{"compound": "Ag2GaBSSe3", "space_group": "P1", "method": "TM", "remark": "doubtful: the cell isn't fully relaxed", "volume [Å³ per atom]": 20.3}
{"compound": "B2CTe", "space_group": "I-42d, #122", "method": "DFT (PBEsol)", "volume [Å³ per atom]": 11.3}
{"compound": "InGaPBi", "space_group": "Cc, #9", "method": "DFT-LDA", "volume [Å³ per atom]": 27.1}
{"compound": "In3Ga4P6As", "space_group": "R3m", "method": "PET-OMat-S (machine-learned potential)", "volume [Å³ per atom]": 23.6}
{"compound": "Nb2V2GeSi", "space_group": "P4mm, #99", "method": "DFT-LDA", "volume [Å³ per atom]": 14.5}
{"compound": "Heusler ZrRu2Sn", "method": "SOGGA11", "volume [Å³ per atom]": 17.0}
{"compound": "MgPt5", "space_group": "Cmmm, #65", "system": "+1.5% [100] uniaxial strain", "method": "EAM (force field)", "volume [Å³ per atom]": 15.5}
{"compound": "wurtzite indium(III) arsenide", "space_group": "P6_3mc, #186", "system": "-1.6% [0001] uniaxial strain", "experiment": "unstrained InAs (F-43m): volume 27.79 Å³/atom (diffraction)", "method": "PET-MAD-S 1.6+D3(BJ) (machine-learned potential)", "volume [Å³ per atom]": 27.8}
{"compound": "RbNaZnF6", "space_group": "P312, #149", "method": "HSE06 hybrid DFT", "volume [Å³ per atom]": 18.1}
{"compound": "IrAl2", "space_group": "P-62m", "method": "MACE-MPA-0 (machine-learned potential)", "volume [Å³ per atom]": 14.6}
{"compound": "AuAgBr6", "space_group": "P312, #149", "method": "DFT (PBEsol)", "volume [Å³ per atom]": 26.3}
{"compound": "LiAlC2O6", "space_group": "R-3, #148", "method": "PET-OMat-S (machine-learned potential)", "volume [Å³ per atom]": 9.0}